Simulation summary

crystal & space group & case & functional & volume per atom [Å^3/atom] & lab value \\
\hline
Nd₂Zn₃P₄ & P6₃/mmc, hexagonal & - & DFT-r2SCAN & 21.3 & - \\
KGeIF₂ & P2₁/m, monoclinic & - & DFT-r2SCAN & 27.8 & - \\
SrPd₂Ge₂ & I4/mmm, tetragonal & - & DFT-r2SCAN & 19.9 & - \\
SrRhPb₃ & P4/nmm, tetragonal & - & DFT-PBEsol & 28.1 & - \\
LiIO₂F₂ & P2₁, monoclinic & - & r2SCAN+rVV10 & 13.5 & - \\
NaBaInAs₂ & C2/m, monoclinic & - & DFT-HSE06 & 30.2 & - \\
RaCa2F6 & Immm & - & DFT-HSE06 & 16.2 & - \\
NaSbO₂ & P2₁, monoclinic & - & DFT-r2SCAN & 15.8 & - \\
BiO₂ & C2/c, monoclinic & - & r2SCAN+rVV10 & 14.0 & volume = 13.98 Å³/atom (diffraction) \\
LiBiSnI6 & P312 & - & r2SCAN+rVV10 & 38.5 & - \\
CsPt₃PbBi₂ & R3̄m, rhombohedral & - & DFT-r2SCAN & 32.6 & - \\
SrCaAuSb & F4̄3m, cubic & - & DFT-r2SCAN & 28.5 & - \\
Pb2BrCl3 & Pmc21 & - & r2SCAN+rVV10 & 26.5 & - \\
ordered AgI₀.₇₅Br₀.₂₅ & Pm3̄m, cubic & - & r2SCAN+rVV10 & 26.9 & - \\
NbP & P6₃/mmc, hexagonal & - & DFT-r2SCAN & 16.0 & - \\
CuS & P4₂/mmc, tetragonal & - & r2SCAN+rVV10 & 17.6 & CuS (P63/mmc): volume = 16.82 Å³/atom (55 K, diffraction) \\
KAlTe₂ & I4/mcm, tetragonal & - & r2SCAN+rVV10 & 31.7 & - \\
ScTiCuBe3 & R3m & - & DFT-r2SCAN & 12.4 & - \\
Cs₃Zr₄Se₈ & R3m, rhombohedral & - & DFT-PBEsol & 28.4 & - \\
MgPdPt & Imm2, orthorhombic & - & DFT-r2SCAN & 15.5 & - \\
KBr & P63/mmc & no spin & DFT-r2SCAN & 44.9 & KBr (Fm-3m): volume = 35.69 Å³/atom (diffraction) \\
K2RuSnH6 & Fm-3m & - & DFT-HSE06 & 12.8 & - \\
CaRuBH & P4/nmm & - & DFT-r2SCAN & 14.7 & - \\
Y₃ZnC & Cmcm, orthorhombic & - & DFT-r2SCAN & 22.9 & - \\